CrSe (P63/mmc): calculated and measured properties

### Density
| source | value | notes |
|---|---|---|
| GGA-PBEsol | 6.425 g/cm³ | calculated |
| expt. | 6.1 g/cm³ | hexagonal, 298 K |

### Lattice constant c
| source | value | notes |
|---|---|---|
| GGA-PBEsol | 5.819 Å | calculated |
| expt. | 6.019 Å | NiAs type |
| expt. | 6.05 Å | NiAs type |
| expt. | 6.03 Å | NiAs-type |
| expt. | 6.001 Å | NiAs type |

### Volume
| source | value | notes |
|---|---|---|
| MS0 | 19.15 Å³/atom | calculated |
| HSE | 19.26 Å³/atom | calculated |
| LDA | 15.52 Å³/atom | calculated |
| r²SCAN | 19.26 Å³/atom | calculated |
| BLYP | 19.3 Å³/atom | calculated |
| TM | 17.87 Å³/atom | calculated |
| GGA-PBEsol | 16.92 Å³/atom | calculated |
| vdW-DF-cx | 18.55 Å³/atom | calculated |
| PET-OMat-S (machine-learned potential) | 19.56 Å³/atom | calculated |
| MACE-MPA-0 (machine-learned potential) | 19.12 Å³/atom | calculated |
| LAK | 19.49 Å³/atom | calculated |
| WC | 17.47 Å³/atom | calculated |
| expt. | 17.97 Å³/atom | diffraction |
| expt. | 17.69 Å³/atom | diffraction |

### Lattice constant a
| source | value | notes |
|---|---|---|
| GGA-PBEsol | 3.668 Å | calculated |
| expt. | 3.71 Å | NiAs type |
| expt. | 3.684 Å | NiAs type |
| expt. | 3.691 Å | NiAs type |